- hexagonal Co₆LiP₄ (space group P6̄m2), +3% biaxial strain parallel to (101̄0): DFT-PBEsol density of states within about 0.4 eV of the Fermi level 0.638 states/eV per atom
- Fe3AlSi (space group Pm-3m): PET-OMat-S (machine-learned potential) (remark: without LO-TO splitting) highest zone-center phonon frequency 623 cm⁻¹
- rhombohedral MoSeTe (space group R3m), -2.4% biaxial strain parallel to (0001): DFT (LDA) calculated smallest direct gap 1.268 eV
- tetragonal CuLiBr₂ (space group P4̄m2), -1.5% biaxial strain parallel to (001): r2SCAN+D3(BJ) volume 22.3 Å³ per atom
- monoclinic GeSn₂N₄ (space group Pm): DFT-PBEsol mean distance from the Sn site to its 4 nearest neighbours 2.036 Å
- hexagonal Ni₄GeSn (space group P6̄m2), 7.5 GPa: LAK volume 12.6 Å³ per atom
- w-BN (space group P6₃mc), +1% biaxial strain parallel to (0001): DFT-r2SCAN volume 6.0 Å³ per atom [experimental value: unstrained BN (F-43m): volume = 5.91 Å³/atom (diffraction)]
- half-Heusler BiPtY, [001] axis strained uniaxially by +1.6%: HSE03 calculated band gap 0.00 eV